LiBaAs (P-6m2), P = 0.5 GPa
functional: WC
hole mass (harmonic mean over directions): 0.127 m_e

rock-salt LiCl (Fm-3m), +3.6% biaxial strain in the (001) plane, other dimensions held
functional: GGA-PBEsol
remark: doubtful
hole mass (harmonic mean over directions): 1.146 m_e

akimotoite (MgSiO3) (R-3)
functional: BLYP
remark: doubtful
hole mass (harmonic mean over directions): 2.286 m_e

cubic Rb<sub>2</sub>Se, P = 2 GPa
functional: PBE+D3
remark: doubtful
hole mass (harmonic mean over directions): 2.077 m_e

CsCl-type CsBr (Pm-3m)
functional: PBEsol+D3
remark: doubtful
hole mass (harmonic mean over directions): 1.019 m_e

wurtzite ZnS (P6<sub>3</sub>mc)
functional: revPBE+D3(BJ)
hole mass (harmonic mean over directions): 0.438 m_e
experimental value: hole mass = 0.49 m_e (in the basal plane, top)

BeTe (F-43m), uniaxial strain ∥ [111]: -1%
functional: TASK
hole mass (harmonic mean over directions): 0.284 m_e

YIn<sub>2</sub>Cu<sub>3</sub>O<sub>6</sub> (C2/m)
functional: PBEsol+U
remark: doubtful
hole mass (harmonic mean over directions): 2.830 m_e

Ca<sub>2</sub>ZnN<sub>2</sub> (I4/mmm), (001) biaxial strain, ε = -0.8%
functional: GLLB-SC
hole mass (harmonic mean over directions): 0.999 m_e

anti-CdCl2-type Cs<sub>2</sub>O, P = 4.5 GPa
functional: mBJ
hole mass (harmonic mean over directions): 1.380 m_e

ordered SrTe<sub>0.25</sub>S<sub>0.75</sub> (Pm-3m)
functional: PBE+D3(BJ)
hole mass (harmonic mean over directions): 0.395 m_e

MgO (Fm-3m), +0.8% uniaxial strain along [001]
functional: GGA-PBE
hole mass (harmonic mean over directions): 0.859 m_e

rock-salt CaTe (Fm-3m)
functional: GGA-PBE
hole mass (harmonic mean over directions): 0.314 m_e

stishovite (SiO2) (P42/mnm), at 4 GPa
functional: r²SCAN
hole mass (harmonic mean over directions): 1.221 m_e

cristobalite-like BPO<sub>4</sub>, P = 3 GPa
functional: mBJ
remark: doubtful
hole mass (harmonic mean over directions): 4.667 m_e

rock-salt SrS (Fm-3m)
functional: LDA
hole mass (harmonic mean over directions): 0.486 m_e

CdS (P6<sub>3</sub>mc), at the lattice parameters of CdSe
functional: GGA-PBEsol
hole mass (harmonic mean over directions): 0.291 m_e
experimental value: unstrained CdS (P63mc): hole mass = 0.8 m_e (300 K)

InAlO<sub>3</sub> (R3m)
functional: WC
remark: doubtful
hole mass (harmonic mean over directions): 1.472 m_e

zinc-blende AlP (F-43m), P = 1 GPa
functional: GGA-PBEsol
hole mass (harmonic mean over directions): 0.346 m_e

TiSiO<sub>4</sub> (I-4), at the lattice parameters of GeSiO<sub>4</sub>
functional: GGA-PBE
remark: doubtful
hole mass (harmonic mean over directions): 4.606 m_e

spinel Mg<sub>2</sub>GeO<sub>4</sub>, +2.25% (001) biaxial strain, out-of-plane dimension fixed
functional: GGA-PBEsol
remark: doubtful
hole mass (harmonic mean over directions): 0.884 m_e

ordered Mg<sub>0.5</sub>Zn<sub>0.5</sub>Se (R3m)
functional: GGA-PBEsol
hole mass (harmonic mean over directions): 0.298 m_e
shear modulus (Hill average): 19.94 GPa
Young's modulus (Hill average): 53.41 GPa
elastic constant C11: 87.79 GPa
elastic constant C12: 40.85 GPa

3C-SiC, (001) biaxial strain, ε = +0.5%
functional: r²SCAN
hole mass (harmonic mean over directions): 0.463 m_e
experimental value: unstrained SiC (3C, F-43m): hole mass = 0.45 m_e

2H-SnS<sub>2</sub> (P-3m1), +2% (0001) biaxial strain, out-of-plane dimension fixed
functional: r2SCAN+D3(BJ)
hole mass (harmonic mean over directions): 0.584 m_e
energy relative to the unstrained cell: 9.304 meV/atom
mean in-plane stress, positive in tension: 3.180 GPa